Computed values

formula & symmetry & case & theory & remark & result & measured \\
\hline
NiCuAl & P3m1 & - & PBE & - & elastic-constant Debye temperature T_D 403.4 K & - \\
BaSeO4 & Pnma & (100) surface, 4.6 Å film & MACE-MPA-0 (machine-learned potential) & - & E_surf 0.4 J m⁻² & - \\
PtAu & P-6m2 & (11-20) surface, 4.2 Å film & PBE & - & mean density of states in a window of roughly ±0.2 eV centred on E_F 1.206 states/eV per atom & - \\
Sr4Bi2O & #139 & - & PBE & - & mean atomic volume 32 Å³ per atom & - \\
TaSnS2 & #194 & - & r2SCAN & doubtful: the k-mesh, or the interpolation on it, may be too coarse & mean density of states in a window of roughly ±0.4 eV centred on E_F 0.246 states/eV per atom & - \\
(11-20)-oriented BiYO3 surface & #156 & 3.8 Å film & PBE & - & electron affinity χ 2.1 eV & - \\
HfZrN2 & #12 & - & PET-OMat-S (machine-learned potential) & - & ΔE_f -1.8 eV atom⁻¹ & - \\
(110)-oriented β-cobalt metal surface & - & 12.2 Å film & PBE & doubtful & mean density of states in a window of roughly ±0.2 eV centred on E_F 2.641 states/eV per atom & - \\
(010)-oriented PdAuSn8 surface & #21 & 17.4 Å film & PBE & doubtful & mean density of states in a window of roughly ±0.2 eV centred on E_F 0.481 states/eV per atom & - \\
Pb3GeSn2 & #156 & - & PET-OMat-S (machine-learned potential) & - & Hill shear modulus 11.90 GPa; Hill-averaged Young's modulus 31.69 GPa; C11 50.33 GPa; C12 24.59 GPa; C13 19.68 GPa; C33 54.33 GPa & - \\
MgAl2S2Se2 & #109 & neutral Se self-interstitial, 28-atom cell & PBEsol & - & maximum atomic displacement in the host lattice 0.885 Å & - \\
rutile-type ruthenium oxide & - & neutral O vacancy, 24-atom cell, Ru-rich & AM05 & doubtful: it includes the strain energy of another functional's geometry & formation energy 2.2 eV & - \\
(111)-oriented cubic YSn3 surface & - & 13.4 Å film & PBEsol & - & E_surf 0.5 J m⁻² & - \\
GeSi3C4 & Cm & (010) surface, 4.3 Å film & PBE & - & E_surf 1.4 J m⁻² & - \\
TiSi3O8 & P3m1 & - & r2SCAN & doubtful & electron band mass 4.90 m_0 & - \\
Ag5PS4Cl2 & Amm2 & Br substituting for S (4-fold site), 1 in 12 & PBE & - & largest atomic spin magnetic moment 0.291 Bohr magnetons & - \\
cubic germanium monotelluride & - & - & PBEsol & - & mean atomic volume 26 Å³ per atom & volume 27.16 Å³/atom (diffraction) \\
Mo2S3Te & - & sheet & r2SCAN & - & electron band mass 0.48 m_0 & - \\
MgZnO2 & #166 & neutral Zn vacancy, 28-atom cell, from the pure elements & PBEsol & - & formation energy 4.9 eV & - \\
Mo6InAs & #200 & - & PBE+U & - & mean density of states in a window of roughly ±0.4 eV centred on E_F 0.518 states/eV per atom & - \\
MgCuO3 & R-3 & neutral O vacancy, 40-atom cell & r2SCAN & - & mean radial displacement of the defect's first coordination shell (positive outward) 0.081 Å; maximum atomic displacement in the host lattice 0.274 Å & - \\
(100)-oriented t-hafnium dioxide surface & - & 9.0 Å film & revPBE & - & valence band maximum below the vacuum level 4.8 eV & - \\
(010)-oriented TiW7 surface & #65 & 8.9 Å film & r2SCAN & - & mean nearest-neighbour distance 2.690 Å; separation of the film's two opposite outermost atomic planes 6.886 Å; shortest nearest-neighbor distance 2.671 Å & - \\
In3GaP4 & #38 & Sn-on-In substitution (site 2 of 2), 1 in 12 & PW91 & doubtful: it includes the strain energy of another functional's geometry & substitutional energy 0.9 eV & - \\
HfGeSi4N8 & #6 & - & optB86b-vdW & - & harmonic mean of the directional hole effective masses 1.293 m_0 & - \\
(100)-oriented W4BO surface & #119 & 4.4 Å film & RPBE & doubtful: it includes the strain energy of another functional's geometry & E_surf 1.8 J m⁻² & - \\
(100)-oriented CGeSi4 surface & #44 & 5.4 Å film & PBEsol & - & mean density of states in a window of roughly ±0.2 eV centred on E_F 0.524 states/eV per atom & - \\
Zn2SeS & Pmn21 & (100) surface, 3.9 Å film & PBEsol & - & electron affinity χ 3.2 eV & - \\
HfZr2TiO8 & #65 & - & PBEsol & - & unit-cell parameter a 6.748 Å; cell length b 6.771 Å; c 6.326 Å & - \\
CaNi2Si & #194 & - & PBEsol & - & unit-cell parameter a 3.954 Å; c 9.715 Å & a = 4.004, c = 9.886 Å (diffraction) \\
TaSnSe4 & #10 & - & LDA & doubtful: it includes the strain energy of another functional's geometry & ΔE_f -0.5 eV atom⁻¹ & - \\
hcp yttrium & - & neutral single vacancy, 36-atom cell, from the pure elements & r2SCAN & - & formation energy 2.1 eV & - \\